First-principles data

formula; symmetry; system; lab value; theory; volume [Å³/atom]
simple cubic Bi; Pm-3m; -; Bi (R-3m): volume 35.39 Å³/atom (diffraction); PBE+rVV10L; 34.5
ScTaC2; Fd-3m; -; -; GGA-PBEsol; 11.4
Ga4PAs3; Pm; at 0.5 GPa; -; GGA-PBEsol; 21.8
Pb2HfTiO6; P4mm; -; -; GGA-PBEsol; 13.3
ZrO2; Pbcn; -; ZrO2 (P21/c): volume 11.73 Å³/atom (298 K, diffraction); GGA-PBE; 13.0
cubic CsCdCl3; Pm-3m; +1.5% biaxial strain in the (001) plane; unstrained CsCdCl3 (Pm-3m): volume 28.12 Å³/atom (diffraction); GGA-PBEsol; 28.9
Y2GaAlN4; P3m1; at 3 GPa; -; GGA-PBE; 14.5
In2Ga2AlSb5; C2; -; -; PET-OMAD-S (machine-learned potential); 31.0
B2 IrGa; -; -; volume 13.55 Å³/atom (diffraction); PET-OMat-S (machine-learned potential); 14.3
PbSiGe2; R3m; -; -; PET-MAD-S 1.6 (machine-learned potential); 26.4
TiWO5; Pmn2_1; -; -; GGA-PBEsol; 13.0
VFeSb; F-43m; -; -; GGA-PBEsol; 15.6